DFT results

r²SCAN+rVV10 gives the (01-13) surface of Ca3TeSe2 (P-3m1) a surface energy of 0.68 J m⁻².
r²SCAN gives Ni$_{3}$InAs (Pbcm) a ρ of 8.89 g/cc, a signed distance to the hull of all other phases (positive above) of 25 meV per atom, an energy of cohesion of 4.04 eV per atom and a N(E$_{F}$) of 0.49 per eV per atom.
r²SCAN gives Mg$_{6}$Hg$_{2}$Ti$_{4}$O$_{7}$ (P$\bar{3}$m1) a largest atom-resolved magnetic moment of 0.42 μB, a saturation magnetisation μ_0M_s of 0.00 T, an absolute spin polarisation at the Fermi level of 0.00 % and a ferromagnetic stabilization energy relative to the lowest competing magnetic order of -5 meV per magnetic atom.
r²SCAN predicts that the (210) surface of Ba4Zn3Al4Si16 (P-43n) has a surface energy of 0.89 J m⁻².
G₀W₀@r²SCAN predicts that Si$_{3}$C$_{5}$ (I$\bar{4}$2m) (start: r²SCAN) has a minimum direct band gap E$_{g}$ (G0W0 on r2SCAN) of 2.43 eV and a lowest direct bandgap relative to the fundamental bandgap (one-shot GW from r2SCAN) of 0.00 eV.
DFT-LDA predicts that the (0001) surface of La5Sn3Se (P63/mcm) has an E$_{vac}$ − E$_{F}$ of 2.99 eV.
r²SCAN predicts that the (211) surface of Ni2BeSi (Fm-3m) (no spin) has an E$_{vac}$ − E$_{F}$ of 4.75 eV.
r²SCAN+rVV10 gives Ba$_{6}$RuPo$_{2}$ (Fm$\bar{3}$m) a rigidity modulus of 9 GPa and a Young's modulus (Y) of 23 GPa.
r²SCAN gives HfZr$_{3}$Fe$_{6}$Al$_{2}$ (R3m) an average vacancy-set energy of 2.80 eV.
RPBE predicts that the (1 0 0) face of Lu$_{4}$BiSb$_{3}$ (Pm$\bar{3}$m) (slab: large) has a H adsorption energy (RPBE) of 0.83 eV, an energy of adsorption of CO (GGA-RPBE) of -0.53 eV and a difference in adsorption energy (H minus CO) calculated with the RPBE functional of 1.35 eV.
r²SCAN+rVV10 gives Sr$_{3}$GeO (P6$_{3}$/mmc) a cell volume per atom of 25.5 Å3/atom. Measurements on Sr3GeO (Pnma) find a volume of 25.73 Å³/atom (diffraction).
r²SCAN predicts that KY$_{2}$Pt$_{6}$ (P$\bar{3}$m1) has a γ (most stable face and termination) of 0.30 J m⁻² and a work function of the most stable termination of the lowest-energy surface of 1.52 eV.